Calculated properties

formula  symmetry  system  functional  cell volume per atom [Å^3/atom]  experiment
Cu4InZn  #216  -  DFT-PBEsol  13.6  -
lutetium sesquiselenide (Lu2Se3)  #166  -  r2SCAN+D3(BJ)  28.3  -
CdZr2Mo  P4/mmm  -  LAK  21.6  -
silver tetracyanoborate (AgBC4N4)  #215  uniaxially strained by -1.6% along [001]  DFT-r2SCAN  18.9  -
BiCd2Cs2P  #99  -  DFT-PBEsol  32.8  -
L21 CuNi2Sn  -  uniaxially strained by +2% along [110]  optB88-vdW  13.6  unstrained CuNi2Sn (Fm-3m): volume 13.05 Å³/atom (diffraction)
BiMn2Na3O6  #12  at 5 gigapascals  DFT-HSE06  11.7  -
Ag2LiSe4Ta  #111  -  AM05  29.6  -